1. CaRuSn, film with its surfaces parallel to the (100) planes, approximately 9 Å thick, indexed in the ordered unit cell, with Sr on the outermost Ca sites: rev-vdW-DF2 N(E) within ~0.2 eV of EF 0.789 states/eV per atom
2. O6Pd2Zr (#162), substitutional Ag impurity at the Pd site (Ag_{Pd}), 1/6 substitution: GGA-PBEsol (remark: doubtful) total magnetic moment per cell 0.462 Bohr magnetons, maximum local spin moment 0.159 Bohr magnetons
3. HfMo2N4Ti (#12), (010) surface plane, d_slab = 4.3 Å: LDA (remark: doubtful: it includes the strain energy of another functional's geometry) surface energy 2.99 J/m2
4. Ir3La2Ru (#194): HSE calculated electronic band gap 0.00 eV
5. BaSn2O3 (C2/c): r2SCAN+D3(BJ) hole eff. mass (directional harmonic avg.) 0.714 m_0
6. BaO3Zr (#167), substitutional Hf impurity at the Zr site (Hf_{Zr}), 1/6 substitution: HSE calculated maximum gap around the Fermi energy 4.764 eV, calculated E_LUMO − E_HOMO 4.764 eV [experiment: undoped BaO3Zr (perovskite, Pm-3m): band gap = 5.0 eV (powder, optical spectroscopy)]
7. NbPdSi (#62), (110) surface plane, d_slab = 8.1 Å: r²SCAN WF 4.10 eV
8. Al5As3Ga2P4 (#1): GGA-PBEsol lattice constant a 3.927 angstrom, unit cell dimension b 8.769 angstrom, lattice parameter c 9.608 angstrom
9. GaO5SrW (#15), (010) surface plane, d_slab = 9.1 Å: HSE calculated smallest valence-to-conduction band gap at the same k-point 2.926 eV
10. ordered Cs0.5Li0.5I (#129): MACE-MPA-0 (machine-learned potential) softest optical mode frequency at q = 0 (negative if unstable) 21.52 cm-1
11. Ge4Ni3 (#12), (001) surface plane, d_slab = 4.7 Å: LDA calculated electronic band gap 0.00 eV
12. Ba2FeHfO6 (#225): GGA-PBEsol lattice constant a 7.963 angstrom
13. LiSr2RuO6 (I4/m), (100) surface, 10.9 Å film: GGA-PBEsol net magnetization 0.10 μB per atom
14. HfO4Sn (#119), neutral Hf vacancy (V_{Hf}), simulation box of 30 atoms: HSE calculated maximum gap around the Fermi energy 2.252 eV, calculated E_LUMO − E_HOMO 0.000 eV, total magnetic moment per cell 4 Bohr magnetons, maximum local spin moment 0.726 Bohr magnetons
15. Ag2FeSe4Sn (#31): r²SCAN (remark: not the ground state; doubtful: it includes the strain energy of another functional's geometry) ΔHf -0.30 eV/atom [experiment: Ag2FeSe4Sn (phase not stated): formation enthalpy = -252.4 kJ/mol (298 K, second of two phase regions, EMF of galvanic cells)]
16. InLa2ScSe6 (#6): HSE ΔHf -1.70 eV/atom
17. AuCs2H5 (#107), (100) surface plane, d_slab = 15.5 Å: HSE z_max − z_min of the slab's atomic positions 14.65 angstrom, minimum nearest-neighbour distance 1.624 angstrom
18. Ni5Ta (#12), (100) surface plane, d_slab = 7.6 Å: GGA-PBEsol WF 4.80 eV
19. CoHfMnNb (#216), (110) surface plane, d_slab = 6.5 Å: HSE WF 4.12 eV
20. MgPdZr (#157), neutral B interstitial (B_{i}), simulation box of 27 atoms: r²SCAN (remark: doubtful: the average over energy may be far from the value at the Fermi level itself, and can even change the other way) N(E) within ~0.4 eV of EF 0.720 states/eV per atom
21. D022 Al3Nb, substitutional Hg impurity at the Al site (Hg_{Al}) (site 2 of 2), 1/27 substitution: GGA-PBEsol N(E) within ~0.4 eV of EF 0.225 states/eV per atom
22. BrCl3I4Zr4 (#1): PET-OMat-S+D3(BJ) (machine-learned potential) V/N 27.6 A^3/atom
23. Au4PdSc (#12), (010) surface plane, d_slab = 12.9 Å: r²SCAN N(E) within ~0.2 eV of EF 0.415 states/eV per atom
24. As3Be4Rb (#123), neutral As vacancy (V_{As}) (8-fold site), relative to the pure elements, supercell of 64 atoms: HSE (remark: doubtful: it includes the strain energy of another functional's geometry) defect formation enthalpy ΔHf 3.34 eV